Computed values

[DFT-r2SCAN] CoZr₆As₂ (P-62m): total magnetic moment per atom = 0.00 Bohr magnetons per atom
[Boltzmann transport with scattering in proportion to the density of states (r2SCAN's bands fitted to HSE06's, with spin-orbit coupling)] Li4SrN2 (I41/amd), temperature: 600, bands: hse06, doping: 20: Seebeck coefficient α with DOS-proportional scattering at an n-type carrier density of 10²⁰ cm⁻³ and 600 K = -49 μV K⁻¹, p-type Seebeck coefficient S (10²⁰ cm⁻³, 600 K, DOS-proportional scattering) = 327 μV K⁻¹
[DFT-HSE06] ScSCl (Pmmn): calculated band gap = 3.14 eV
[DFT-HSE06] PbBa₂O₃ (Cm): calculated band gap = 3.44 eV
[DFT-r2SCAN] AuSrGe₃ (I4mm): total magnetic moment per atom = 0.00 Bohr magnetons per atom
[DFT-r2SCAN] Au₃Ag₂Ca (P6/mmm): maximum phonon frequency ω_max at the Gamma point (no NAC) = 187 cm⁻¹, wavenumber of the softest optical phonon = -54 cm⁻¹
[phonons alone in PBEsol, at 300 K] Hg₂MgY (Fm-3m): electron mean free path λ (300 K) = 13.6 nm
[r2SCAN, averaged at 300 K] beta-ZrI₂: average effective mass of holes = 0.83 m_e
[r2SCAN+rVV10] PdRhBa₂I (P-6m2): volume per atom = 32.3 Å³/atom
[DFT-r2SCAN] TbNi2Sn (Fm-3m): crystallographic density Dx = 9.80 g cm⁻³, signed distance to the hull of all other phases (positive above) = 95 meV/atom, DOS at the Fermi level = 0.74 per eV per atom
[DFT-HSE06] TiNb2ON4 (Cmc21): calculated smallest direct band-gap energy Eg,dir = 2.10 eV
[DFT-r2SCAN] Th₂SrN₂F₄ (I4/mmm), temperature: 300: proportion of heat-carrying phonon scattering due to four-phonon interactions in an r2SCAN BTE calculation at 300 K = 7 %, mean free path above which phonons carry half of the heat at 300 K (Boltzmann transport, r²SCAN) = 18.5 nm
[r2SCAN+rVV10] Sn₇S₈ (Fm-3m): total magnetic moment per atom = 0.00 Bohr magnetons per atom
[r2SCAN+rVV10] PdNb₉ (R-3m): hyperbolic bandwidth = 0.00 eV, CIE 1976 a,b chroma = 6, L* colour parameter = 84, CIE a* = 2, b* value = 6, lowest of the three principal plasma energies = 4.05 eV
[DFT-r2SCAN] antiperovskite Mg₃SbN: electron band mass = 0.24 m_e
[r2SCAN+D4] rhombohedral Bi₂Se₃ (R-3m) (remark: without LO-TO splitting): highest-frequency Γ mode without LO–TO splitting = 183 cm⁻¹; vs measured: highest zone-centre phonon 177.7 cm⁻¹ (4 K, Raman scattering)
[DFT-r2SCAN] TcLiN₂ (P6₃/mmc), temperature: 300: proportion of heat-carrying phonon scattering due to four-phonon interactions in an r2SCAN BTE calculation at 300 K = 9 %, mean free path above which phonons carry half of the heat at 300 K (Boltzmann transport, r²SCAN) = 65.1 nm
[DD-r2SCANH with spin-orbit coupling] PbSr₃Se₂S₂ (I4/mmm): calculated band gap = 1.65 eV
[r2SCAN+rVV10] BaAu2 (P6/mmm): crystallographic density Dx = 10.66 g cm⁻³, signed distance to the hull of all other phases (positive above) = -62 meV/atom, atomization energy per atom = 4.06 eV/atom, DOS at the Fermi level = 0.29 per eV per atom
[DFT-PBE] ReScSi (P-62m): ΔEf = -0.59 eV/atom
[r2SCAN+rVV10] CaBa₂I₆ (Immm): crystallographic density Dx = 4.52 g cm⁻³, atomization energy per atom = 3.63 eV/atom
[PBE against the same structure] LiGe (P4/mmm), compare: structure: PBE energy relative to the lower-energy structure reported in the trial = 11 meV/atom
[DFT-PBEsol] Cd₂Lu (P6/mmm): electrical resistivity at 300 K = 15.6 micro-ohm cm
[DFT-r2SCAN] Sn₂In₂K (I4/mmm): crystallographic density Dx = 5.37 g cm⁻³, signed distance to the hull of all other phases (positive above) = 33 meV/atom, atomization energy per atom = 2.64 eV/atom, DOS at the Fermi level = 0.25 per eV per atom
[DFT-HSE06] KAg2AuO2 (Ibam): calculated smallest direct band-gap energy Eg,dir = 1.79 eV
[the Wannier-Mott model (on r2SCAN's masses and permittivity)] Zn₂NF (Pmc2₁): exciton radius in the hydrogenic Wannier-Mott model = 10.6 angstrom, excitonic binding energy EB from the Mott–Wannier model = 0.161 eV
[DFT-HSE06] Sr₃SiO (C222₁): calculated smallest direct band-gap energy Eg,dir = 0.97 eV, crystallographic density Dx = 3.95 g cm⁻³, signed distance to the hull of all other phases (positive above) = 27 meV/atom; vs measured: Sr3SiO (Pnma): band gap 0.84 eV (powder, diffuse reflectance)
[r2SCAN with spin-orbit coupling] NbTl₃Te₄ (I-43m): fraction of the CBM spin texture along a single axis (r2SCAN) = 100 %, ΔE_valley (VBM, r2SCAN) = 0.000 meV
[r2SCAN+D4] Al₂BiTe₂ (R-3m): crystallographic density Dx = 5.13 g cm⁻³
[DFT-r2SCAN] NiCuTm₂O₆ (R3) (remark: 4f moments left out): maximum local moment m_max = 0.75 μ_B, Js = 0.11 T, abs((N_↑ − N_↓)/(N_↑ + N_↓)) at EF = 100 %
[PBEsol, at 300 K with vibrations] RhLaSi₃ (I4mm): atomic volume at 300 K with phonon contributions (PBEsol) = 17.77 Å³/atom
[HSE06, on the structure from r2SCAN+rVV10] alpha-CsCl (Pm-3m): electronic contribution to the relative permittivity at the HSE06 level = 2.74; vs measured: electronic permittivity 2.6